Formula, Space group, System, Functional, Remark, Result, expt.
Co3LaO12Rh4, Im-3, -, PBE+U, -, net magnetic moment μ 0.10 Bohr magnetons per atom, -
Pb2ZrTiO6 (PZT 50/50), P4mm, -, HSE06, -, calculated Eg 3.07 eV, -
As3B2Ga, P3m1, using the AlB2As3 cell parameters, r²SCAN, -, elastic stiffness c33 263.4 GPa; elastic stiffness c44 74.00 GPa; Poisson's ratio from the Hill-averaged bulk and shear moduli 0.180; aggregate compressional wave velocity VP 6.406 km/s; transverse wave speed cT in a polycrystalline solid 4.001 km/s; elastic Debye temperature θD 514.0 K, -
Ag2Se4SiZn, P-3m1, -, PBEsol+D3(BJ), -, calculated Eg 0.00 eV, -
Co2O6Te, P42/mnm, -, PBE+U, -, V/N 10.7 Å^3/atom, -
hcp tin, P63/mmc, -, PET-MAD-S 1.6 (machine-learned potential), -, V/N 27.1 Å^3/atom, Sn (I41/amd): volume = 27.05 Å³/atom (diffraction)
InGa2AlO6, R3, "+1.5% biaxial strain in the (0001) plane, other dimensions held", HSE06@PBE, -, calculated Eg 3.69 eV, -
InNbO4, Cmmm, +1% biaxial strain in the (001) plane, LDA, -, me* 0.60 mₑ, -
chalcopyrite magnesium silicon nitride, -, "+1% [001] uniaxial strain, lateral dimensions fixed", PBE, -, directionally averaged hole effective mass (harmonic mean) 1.489 mₑ, -
MoPdSi3W, Amm2, -, r²SCAN, -, average DOS within approximately ±0.2 eV of the Fermi level 0.691 states/eV per atom, -
Ge7Sn, P3m1, -, MACE-MPA-0 (machine-learned potential), without LO-TO splitting, ω_max(Γ) 262 1/cm, "Ge0.875Sn0.125 (alloy, diamond cubic, biaxially strained, Fd-3m): highest zone-centre phonon = 295 cm⁻¹ (film, 125 K, Raman spectroscopy)"
DyNi9In2, P4/mbm, -, PBE, -, formation energy from the elements -0.22 eV per atom, -